Computed values

formula  symmetry  case  functional  volume [Å^3/atom]  measured
Fe5CoPd6  Immm  -  EAM (force field)  13.3  -
Sc4PTe4  I4/m  -  DFT (PBEsol)  25.3  -
C8H20AuF6N4P  C2/m  at 2 GPa  r²SCAN+D3(BJ)  8.2  C8H20AuF6N4P (C2/m) at ambient pressure: volume = 9.40 Å³/atom (90 K, diffraction)
VZrPt2S8  P3m1  at 1.5 GPa  rev-vdW-DF2  18.4  -
Mo4Au  Fmmm  -  PET-OMat-S (machine-learned potential)  16.2  -
Ca2LaIr  Cmcm  -  HSE06 hybrid DFT  32.1  -
Zr3GeAs  Cmcm  -  DFT-LDA  20.1  -
Ga3AlAs3Sb  R3m  +1.2% biaxial strain in the (0001) plane  N12  24.4  -
Nb2WMo  Fm-3m  -  SevenNet-l3i5 (machine-learned potential)  17.1  -
L21 MnCo2Si  -  (001) in-plane biaxial strain of -2.4%  r2SCAN meta-GGA  10.6  unstrained MnCo2Si (Fm-3m): volume = 11.09 Å³/atom (diffraction)
Ag2Al  I4/mmm  -  HSE06 hybrid DFT  16.6  -
SbCl5  P63/mmc  under 1.5 GPa  HSE06+D3  28.9  SbCl5 (P63/mmc) at ambient pressure: volume = 32.43 Å³/atom (diffraction)